First-principles data

As measured, unstrained CuSn (P63/mmc) has a volume of 19.33 Å³/atom (diffraction). With PBEsol, we obtain for CuSn (P6/mmm, no. 191) ((0001)-plane biaxial strain: +2.4%) an atomic volume of 19 A^3/atom.
With PBEsol, we obtain for alpha-LiFeO2-type LiInO₂ an atomic volume of 11 A^3/atom.
As measured, unstrained Be (P63/mmc) has a volume of 8.11 Å³/atom (diffraction). Calculations on Be (P63/mmc) (-0.8% biaxial strain in the (0001) plane) with AM05 yield an atomic volume of 8 A^3/atom.
With PBE, we obtain for ordered Cd₀.₅Mg₀.₅S (R3m, no. 160) an atomic volume of 25 A^3/atom.
With MACE-MPA-0 (machine-learned potential), we obtain for Ni₂InSb (P2₁, no. 4) (under 9 GPa pressure) an atomic volume of 15 A^3/atom.
Calculations on HfSSe (P3m1, no. 156) (uniaxial strain ε = -1.5% along [11̄00]) with PBE+D3(BJ) yield an atomic volume of 23 A^3/atom.
Calculations on B2 IrAl (Pm-3m) with PBEsol yield an atomic volume of 13 A^3/atom.
As measured, unstrained Hf5Ga3 (P63/mcm) has a volume of 19.48 Å³/atom (diffraction). With PBEsol, we obtain for Hf₅Ga₃ (P6₃/mcm, no. 193) ((0001)-plane biaxial strain: -2.4%) an atomic volume of 18 A^3/atom.
When TiS (R-3m) is measured, the volume is 14.86 Å³/atom (diffraction). Calculations on TiS (P6̄m2, no. 187) with LAK yield an atomic volume of 15 A^3/atom.
Calculations on Pt₂Pd₃Ge₂Sn₃ (P3m1, no. 156) with PBEsol yield an atomic volume of 20 A^3/atom.
With PBE, we obtain for ordered Hf₀.₅Ti₀.₅Si₂ (Amm2, no. 38) an atomic volume of 15 A^3/atom.
Calculations on HfWN₂ (P6̄m2, no. 187) (uniaxial strain ε = +1.5% along [11̄00]) with r2SCAN yield an atomic volume of 11 A^3/atom.
Calculations on HfZr2SnO8 (Amm2) with PBEsol yield an atomic volume of 11 A^3/atom.
As measured, Fe3Pd (Pm-3m) has a volume of 13.91 Å³/atom (diffraction). Calculations on L12 Fe₃Pd (Pm3̄m, no. 221) (FM ordering) with SCAN yield an atomic volume of 13 A^3/atom.
Calculations on PbCdSSe (R3m, no. 160) ((0001)-plane biaxial strain: -1.5%) with rev-vdW-DF2 yield an atomic volume of 24 A^3/atom.
Calculations on NbW₂MoS₈ (Pmm2, no. 25) with rev-vdW-DF2 yield an atomic volume of 18 A^3/atom.